Crystal & Space group & Method & Remark & Result & measured \\
\hline
orthorhombic CuGeO3 & Pmma & r2SCAN+rVV10 & - & pressure coefficient of the band gap dE_g/dP -38.5 meV/GPa; calculated band gap volume deformation potential 1.85 eV; calculated volume deformation potential of the minimum direct band gap 0.28 eV; slope of ln(magnetic moment) vs. ln(volume) -0.02; bulk modulus B 48.1 GPa & bulk modulus = 40 GPa (energy-dispersive synchrotron X-ray diffraction) \\
C4H10DyN3O12 & P-1 & r2SCAN+rVV10 & 4f levels left out & pressure coefficient of the band gap dE_g/dP -4.4 meV/GPa; calculated band gap volume deformation potential 0.10 eV; calculated volume deformation potential of the minimum direct band gap 0.00 eV; bulk modulus B 22.4 GPa & - \\
C$_7$H$_8$AuBrN$_2$ & P$\bar{1}$, #2 & r2SCAN+rVV10 & - & pressure coefficient of the band gap dE_g/dP -182 meV/GPa; calculated band gap volume deformation potential 2.18 eV; calculated volume deformation potential of the minimum direct band gap 2.05 eV; bulk modulus B 11.9 GPa & - \\
LiSO3F & C2/m & r2SCAN+rVV10 & - & pressure coefficient of the band gap dE_g/dP 125 meV/GPa; calculated band gap volume deformation potential -2.24 eV; calculated volume deformation potential of the minimum direct band gap -2.24 eV; bulk modulus B 17.9 GPa & - \\
InPF$_6$ & R$\bar{3}$m, #166 & r2SCAN meta-GGA & - & pressure coefficient of the band gap dE_g/dP -148 meV/GPa; calculated band gap volume deformation potential 2.57 eV; calculated volume deformation potential of the minimum direct band gap 1.78 eV; bulk modulus B 17.4 GPa & - \\
SrCuInSe$_3$ & P2$_1$/m, #11 & r2SCAN+rVV10 & - & pressure coefficient of the band gap dE_g/dP 94.0 meV/GPa; calculated band gap volume deformation potential -4.75 eV; calculated volume deformation potential of the minimum direct band gap -4.72 eV; bulk modulus B 50.5 GPa & - \\
Ba$_2$SrO$_3$ & Immm, #71 & r2SCAN meta-GGA & - & pressure coefficient of the band gap dE_g/dP -34.5 meV/GPa; calculated band gap volume deformation potential 2.75 eV; calculated volume deformation potential of the minimum direct band gap 2.75 eV; bulk modulus B 79.6 GPa & - \\
CaYMo$_2$O$_8$ & I$\bar{4}$, #82 & r2SCAN+U & - & pressure coefficient of the band gap dE_g/dP -4.3 meV/GPa; calculated band gap volume deformation potential 0.46 eV; calculated volume deformation potential of the minimum direct band gap 0.70 eV; slope of ln(magnetic moment) vs. ln(volume) 0.05; bulk modulus B 108 GPa & - \\